trigonal MgMn2P2 (P-3m1, trigonal) was studied in r2SCAN, where its density equals 3.73 g/cm³, its energy above competing phases equals -3 meV/atom and its cohesive energy equals 3.64 eV/atom.
Within HSE06, TlLuYCl7 (R3) is found to have a net moment of 0.00 μB/atom.
Within r2SCAN+rVV10, tetragonal CsFHfO2 (P4/mmm, tetragonal) is found to have an energy of formation of -3.27 eV/atom.
tetragonal NOP (I-4m2, tetragonal) was studied in r2SCAN, where its energy of formation equals -1.28 eV/atom. Experimentally, NOP (alloy, I-42d) has a formation enthalpy of -371.7 kJ/mol (298 K, high-temperature solution calorimetry in sodium molybdate melt).
Within r2SCAN, AgAc2O4 (I4/mmm) is found to have a volume of 16.6 Å³/atom.
orthorhombic F5FeRb (Immm, orthorhombic) was studied in r2SCAN+U, where its largest atomic moment equals 3.24 μB, its magnetisation equals 0.00 T and its lead of parallel spins over the best other order equals -84.7 meV per magnetic atom.
orthorhombic CdO2Sr (Cmmm, orthorhombic) was studied in PBE with ACBN0's U's, where its calculated band gap by ACBN0 equals 2.84 eV.
triclinic In3S5 (P-1, triclinic) was studied in r2SCAN, where its net moment equals 0.00 μB/atom.